First-principles data

| Crystal | Symmetry | Case | Method | Remark | Result | measured |
|---|---|---|---|---|---|---|
| wurtzite InSb | P63mc | - | DFT-PBE | - | cell volume per atom 36.4 Å³/atom | InSb (F-43m): volume = 34.12 Å³/atom (diffraction) |
| Zn2SeTe | P3m1, #156 | - | DFT-PBE | - | elastic stiffness constant C13 25.60 GPa; elastic stiffness constant C33 85.29 GPa; elastic stiffness constant C44 15.58 GPa; Poisson's ratio (Voigt–Reuss–Hill average) 0.316; longitudinal acoustic velocity (polycrystalline average) 3.733 km s⁻¹; polycrystalline shear wave velocity 1.938 km s⁻¹ | - |
| K3CO3F | R-3c, #167 | -2% biaxial strain in the (10-10) plane | DFT-PBE | - | calculated band gap 4.02 eV | - |
| SnGeBi4Se8 | - | 2D sheet | PBE+D3(BJ) | doubtful | workfunction 5.66 eV | - |
| Pb2SbPO6 | Pmm2, #25 | - | DFT-PBE | - | cell volume per atom 16.1 Å³/atom | - |
| rock-salt calcium monosulfide | - | - | PET-OMat-S (machine-learned potential) | - | E_form -2.16 eV/atom | formation enthalpy = -482 kJ/mol (cubic) |
| yttrium thiophosphate (YPS4) | I-4, #82 | on the lattice of InPS4 | DFT-PBE | - | mean nearest-neighbour distance 2.161 angstrom; mean distance between the yttrium site and the 4 closest atoms 2.666 angstrom | - |
| In3Al2Sb5 | C2, #5 | on the lattice of Ga3Al2Sb5 | DFT-PBE | - | calculated smallest direct gap 0.883 eV | - |
| MnPd6Ni5 | P4/mmm | - | DFT-PBE | - | calculated band gap 0.00 eV | - |
| rock-salt lead monotelluride | - | - | DFT-PBEsol | - | hole effective mass m_h* harmonically averaged over directions 0.092 m_0 | hole mass = 0.2 m_e (halite, 300 K) |
| MgZnO2 | Pmn21 | - | DFT-PBEsol | - | G_Hill 35.43 GPa; VRH Young's modulus 96.78 GPa | - |
| Al2NbRu3 | P4/mmm, #123 | - | DFT-PBEsol | without LO-TO splitting | highest phonon wavenumber at q = 0 (without LO–TO splitting) 373 cm⁻¹ | - |